DFT results

W2MoSi6 in Fmmm | DFT-LDA (remark: doubtful) | density of states within about 0.2 eV of the Fermi level 0.091 states/eV per atom
vanadium monoxide in R-3m, -1% uniaxial strain along [0001] | PBE+U | volume 10.4 Å³/atom; vs observed: unstrained VO (Fm-3m): volume = 8.57 Å³/atom (diffraction)
Al6Se5S in Cm | r²SCAN+D4 (remark: doubtful) | mean electron effective mass 0.46 m_e
WTi3CN3 in P3m1, +0.5% uniaxial strain along [11-20] | CHGNet 0.3.0 (machine-learned potential) | volume 10.1 Å³/atom
ordered Sn0.125Si0.375Ge0.5 in P3m1 | GGA-PBEsol | volume 23.1 Å³/atom
ordered Hg0.25Cd0.75S0.5Se0.5 in P3m1, +2% biaxial strain in the (0001) plane | Stillinger-Weber (force field) | volume 27.0 Å³/atom
lithium iron(III) pyrophosphate in P21, -1% uniaxial strain along [001] | GGA-PBE (remark: not the ground state; doubtful) | mean electron effective mass 7.89 m_e
α-aluminum trifluoride | DFT-LDA | volume 10.2 Å³/atom; vs observed: volume = 10.92 Å³/atom (diffraction)
CdSnO2 in P4/nmm | HSEsol | theoretical smallest direct gap 1.932 eV
ordered Sn0.25Si0.75 in R-3m | LAK | theoretical smallest direct gap 0.789 eV
RbPtVF6 in Imma | PBE+U | net magnetic moment 0.00 μB/atom
ordered Ta0.5Nb0.5As0.5P0.5 in Imm2, +1.5% biaxial strain in the (001) plane, other dimensions held | r²SCAN | mean distance to the nearest neighbour 2.580 Å | shortest distance from Nb to its first shell of neighbours 2.598 Å | longest distance from Nb to its first shell of neighbours 2.641 Å
ordered W0.5Mo0.5SeTe in P-6m2 | DFT-LDA | theoretical band gap 0.77 eV
Cd2Zn3S3Se2 in R3m, +1.6% biaxial strain in the (0001) plane, other dimensions held | Stillinger-Weber (force field) | energy relative to the unstrained cell 6.070 meV/atom | mean in-plane stress, positive in tension 2.588 GPa
GaIn2P2As in P3m1 | DFT-LDA | volume 23.9 Å³/atom
Lu3Mn3Ga2Si in P-6, spins alternating (0001) planes | GGA-PBEsol | volume 17.3 Å³/atom; vs observed: Lu3Mn3Ga2Si (P-62m): volume = 18.78 Å³/atom (diffraction)
Ca2Au3Sb3O8 in R32 | r²SCAN | density of states within about 0.4 eV of the Fermi level 0.341 states/eV per atom
Zr2GeSiO8 in C2/m | SevenNet-l3i5 (machine-learned potential) | formation energy -2.58 eV/atom
Ni3Fe in R-3m | GGA-PBEsol | volume 10.6 Å³/atom; vs observed: Ni3Fe (Pm-3m): volume = 11.14 Å³/atom (diffraction)
Cd2MgS3 in P3m1, +1.2% biaxial strain in the (0001) plane | GGA-PBEsol | strain normal to the (0001) plane -1.076 %
antifluorite potassium telluride, -0.5% biaxial strain in the (110) plane | DFT-LDA | volume 41.1 Å³/atom; vs observed: unstrained K2Te (Fm-3m): volume = 45.15 Å³/atom (diffraction)
CdCl2, sheet | GGA-PBE | theoretical smallest direct gap 3.886 eV
NbW3S8 in Pmm2, +1% biaxial strain in the (010) plane | PBE+D3(BJ) | volume 17.9 Å³/atom
antimony triiodide, two-dimensional (2D) nanosheet, -1.6% biaxial strain in its plane | GGA-PBEsol | lowest optical phonon at the zone centre (negative if imaginary) 29.04 cm⁻¹
Hf2CoNiSi2 in R3m, +0.5% uniaxial strain along [0001] | GGA-PBEsol | lattice constant a 4.045 Å | lattice constant c 19.90 Å | density 9.377 g/cm³ | mean distance to the nearest neighbour 2.475 Å | shortest distance from Ni to its first shell of neighbours 2.481 Å | longest distance from Ni to its first shell of neighbours 2.503 Å
ThGeSe in I4/mmm, -2.4% uniaxial strain along [100] | GGA-PBEsol | density of states within about 0.2 eV of the Fermi level 0.190 states/eV per atom | energy relative to the unstrained cell 5.325 meV/atom | uniaxial stress, positive in tension -3.119 GPa
FeNi in P-6m2 | EAM (force field) | volume 11.3 Å³/atom; vs observed: FeNi (P4/mmm): volume = 11.49 Å³/atom (diffraction)
In5GaN6 in P3m1, -1% uniaxial strain along [11-20] | PET-OMat-S (machine-learned potential) | volume 15.3 Å³/atom
trigonal Se in P3121 | GGA-PBEsol (remark: doubtful: it relaxed to a cell whose proportions differ from the given one's by over 8%) | bulk modulus 29 GPa; vs observed: bulk modulus = 7.9 GPa (hexagonal, piston displacement)
NiHI in P63/mmc, +0.75% uniaxial strain along [0001] | GGA-PBE | lattice constant a 4.399 Å | lattice constant c 6.506 Å | density 5.685 g/cm³ | mean distance to the nearest neighbour 1.931 Å | shortest distance from H to its first shell of neighbours 1.626 Å | longest distance from H to its first shell of neighbours 1.626 Å
hexagonal close-packed tin, at 4.5 GPa | r²SCAN (remark: doubtful) | mean Fermi velocity 13.90 10⁵ m/s
antimony tritelluride, two-dimensional (2D) nanosheet | r²SCAN | ionization energy 4.95 eV